Calculated properties

InGaN2 (space group Cm), -1.5% uniaxial strain along [010] / revPBE / calculated E_gap: 0.43 eV; vs expt.: In0.5Ga0.5N (alloy, wurtzite, P63mc): band gap = 1.75 eV (film, 295 K, optical absorption)
Lu₂GaScS₆ (space group P6̄m2, hexagonal) / GGA-PBEsol / calculated E_gap: 0.68 eV
Mo₃CrN₄ (space group P3̄m1, trigonal), uniaxial ε_[11̄00] = +1.6%, ε⊥ = 0 / r²SCAN / calculated E_gap: 0.00 eV
VWS₃Te (space group P3m1, trigonal), keeping the TaWS₃Te lattice / PBE+D3(BJ) / calculated E_gap: 0.00 eV